Simulation summary

crystal  space group  system  method  remark  result  experimental value
PbZnAg2Se4  I-4  on the lattice of Ag2ZnPbS4  DFT (PBEsol)  -  lowest optical phonon at the zone centre (negative if imaginary) -42.85 cm⁻¹  -
Ag2Ti  P4/nmm  -  r2SCAN meta-GGA  -  energy of formation -0.03 eV/atom  -
GaTi2N  R3m  -  r2SCAN meta-GGA  -  energy of formation -1.30 eV/atom  -
MgAu2ZnGa  P3m1  -  r2SCAN meta-GGA  -  density 10.08 g/cm³; mean distance to the nearest neighbour 2.558 Å; lattice constant a 4.518 Å; lattice constant c 5.157 Å; mean distance from the Ga site to its 11 nearest neighbours 2.923 Å  -
CoIrRuNb  Pmmm  at 1.5 GPa  r2SCAN meta-GGA  -  density of states within about 0.2 eV of the Fermi level 0.771 states/eV per atom; mean Fermi velocity 4.296 10⁵ m/s  -
PbZnP2  P-4m2  -  r2SCAN meta-GGA  -  density 5.819 g/cm³; mean distance to the nearest neighbour 2.442 Å; lattice constant a 4.095 Å; lattice constant c 5.692 Å; mean distance from the Pb site to its 4 nearest neighbours 2.613 Å  -
ordered Sc0.5Al0.5N  P3m1  -  rSCAN  doubtful  mean electron mass 0.80 m_e  -
ordered Cd0.5Mg0.5S0.5Se0.5  R3m  -1.5% biaxial strain in the (0001) plane  r2SCAN meta-GGA  without LO-TO splitting  top optical phonon 371 cm-1  -
Y2PdSn  Amm2  on the lattice of Y2PdGe  vdW-DF  -  density of states within about 0.2 eV of the Fermi level 0.548 states/eV per atom; mean Fermi velocity 3.291 10⁵ m/s  -
black phosphorus  Cmce  -2.25% uniaxial strain along [100], other dimensions held  DFT-LDA  -  lowest optical phonon at the zone centre (negative if imaginary) 107.1 cm⁻¹  -
Zn3Ag  Cmmm  -  DFT-LDA  -  lowest optical phonon at the zone centre (negative if imaginary) 91.85 cm⁻¹  -
KIF2  P63/mmc  +3% biaxial strain in the (10-10) plane  DFT (PBEsol)  -  lowest optical phonon at the zone centre (negative if imaginary) -28.25 cm⁻¹  -
InAl2PBi2  P3m1  -  DFT-LDA  -  volume 29.1 Å³/atom  -
NbAuAl  I4mm  -  HISS  doubtful: it includes the strain energy of another functional's geometry  energy relative to the P63/mmc structure -22.38 meV/atom  -
HgZn2Te3  I212121  -  HSE06 hybrid DFT  -  volume 27.8 Å³/atom  -
AlY2C  R-3m  -  r2SCAN+SOC  -  density of states within about 0.2 eV of the Fermi level 0.623 states/eV per atom; mean Fermi velocity 3.358 10⁵ m/s  -
Pb2In2STe4  R3m  -  r2SCAN+rVV10  -  lowest optical phonon at the zone centre (negative if imaginary) 15.90 cm⁻¹  -
GaNiPdTi  F-43m  on the lattice of TiPdNiAl  OFR2  -  density of states within about 0.2 eV of the Fermi level 0.815 states/eV per atom; mean Fermi velocity 2.939 10⁵ m/s; largest spin moment on one atom 0.000 μB  -
ordered BeMgS0.5Te1.5  Pmm2  -  DFT (PBEsol)  -  bulk modulus 52 GPa  -
Rh4TiAl3  P4/mmm  on the lattice of Mg3TiRh4  PET-OMat-S (machine-learned potential)  without LO-TO splitting  top optical phonon 311 cm-1  -
Ba4Hf3O10  I4/mmm  -  r2SCAN meta-GGA  without LO-TO splitting  top optical phonon 709 cm-1  -
ZnNiPtZr  I-4m2  -  PET-OMat-S (machine-learned potential)  -  lowest optical phonon at the zone centre (negative if imaginary) 80.82 cm⁻¹  -
Mo2SiP  P4mm  -  HSE06 hybrid DFT  without LO-TO splitting  top optical phonon 388 cm-1  -
fcc gold  -  +3% uniaxial strain along [001]  HISS  -  volume 17.6 Å³/atom  unstrained Au (Fm-3m): volume 16.88 Å³/atom (293 K, diffraction)